Calculated properties

With r2SCAN+rVV10, we obtain for rock salt ScP (space group #225) a V/N of 19 A^3/atom. In the lab, it shows a volume of 18.74 Å³/atom (diffraction).